According to HSE06, LaAlGeO5 in C2/c has a calculated width of the largest electronic gap close to E_F of 5.491 eV and a calculated energy gap between occupied and unoccupied states of 5.491 eV. At the DD-RSH-CAM level, Ga2Al5P4As3 in P1, no. 1 shows a calculated width of the largest electronic gap close to E_F of 2.143 eV and a calculated energy gap between occupied and unoccupied states of 2.143 eV. At the PBEsol level, Y2Sc3In3N8 in C2/m shows a calculated width of the largest electronic gap close to E_F of 1.314 eV and a calculated energy gap between occupied and unoccupied states of 1.314 eV. At the HISS level, a Cd substitutional on Zn in ZnAl2Te4 in P-42m, no. 111 (1 in 4) shows a calculated width of the largest electronic gap close to E_F of 2.587 eV and a calculated energy gap between occupied and unoccupied states of 2.587 eV. At the HSE12s level, a F substitutional on O (site 1 of 2) in MoSn2O6 in P42/mnm, no. 136 (1 in 24) shows a calculated width of the largest electronic gap close to E_F of 1.735 eV, a calculated energy gap between occupied and unoccupied states of 1.735 eV, a total spin moment per cell of 9 μ_B and a max. atomic spin moment m_s of 1.942 μ_B. According to DD-RSH-CAM, NaMgLaWO6 in C2/m has a calculated width of the largest electronic gap close to E_F of 6.010 eV and a calculated energy gap between occupied and unoccupied states of 6.010 eV. As measured, undoped AgGaS2 (I-42d) has a band gap of 2.73 eV. According to HSE06, a Mn substitutional on Ag in chalcopyrite AgGaS2 in I-42d, no. 122 (1 in 8) (remark: doubtful: the moment doesn't fit the electron count, so bands are partly filled on this k-mesh) has a calculated width of the largest electronic gap close to E_F of 2.047 eV, a calculated energy gap between occupied and unoccupied states of 0.000 eV, a total spin moment per cell of 4.25 μ_B and a max. atomic spin moment m_s of 4.309 μ_B. Experimentally, undoped BeO (P63mc) has a band gap of 10.5 eV (300 K, average over anisotropy). According to LDA, Cd substituting for Be in BeO in P42/mnm (1 in 32) has a calculated width of the largest electronic gap close to E_F of 5.709 eV and a calculated energy gap between occupied and unoccupied states of 5.709 eV. At the HSE06 level, TiMnRhSn in F-43m shows a calculated width of the largest electronic gap close to E_F of 0.783 eV and a calculated energy gap between occupied and unoccupied states of 0.783 eV. At the HISS level, a neutral O vacancy defect (6-fold site) in Sr2CrTaO6 in I4/m, no. 87 (30-atom cell) (remark: not the ground state) shows a calculated width of the largest electronic gap close to E_F of 1.706 eV, a calculated energy gap between occupied and unoccupied states of 1.706 eV, a total spin moment per cell of 9 μ_B and a max. atomic spin moment m_s of 2.985 μ_B. According to HSE06+SOC, NbSe2Br2 in C2/m, no. 12 has a calculated width of the largest electronic gap close to E_F of 1.817 eV and a calculated energy gap between occupied and unoccupied states of 1.817 eV. According to HSE06, a neutral Se vacancy (site 1 of 4) in Cd3HgSe4 in Pm (32-atom cell) has a calculated width of the largest electronic gap close to E_F of 1.706 eV and a calculated energy gap between occupied and unoccupied states of 1.706 eV. At the HSE06 level, MgSnO2 in Fmm2 shows a calculated width of the largest electronic gap close to E_F of 3.579 eV and a calculated energy gap between occupied and unoccupied states of 3.579 eV. According to r²SCAN+rVV10, the neutral H interstitial in PbCd5S2Se4 in Cm, no. 8 (36-atom cell) has a calculated width of the largest electronic gap close to E_F of 1.188 eV and a calculated energy gap between occupied and unoccupied states of 0.000 eV. At the HSE06 level, Te substituting for S (site 2 of 3) in Cu2ZnSnS3Se in P1 (1 in 12) shows a calculated width of the largest electronic gap close to E_F of 1.190 eV and a calculated energy gap between occupied and unoccupied states of 1.190 eV. At the TM level, a neutral Zn vacancy defect in CdHgZn2Se4 in Pmm2, no. 25 (32-atom cell) shows a calculated width of the largest electronic gap close to E_F of 0.739 eV and a calculated energy gap between occupied and unoccupied states of 0.000 eV.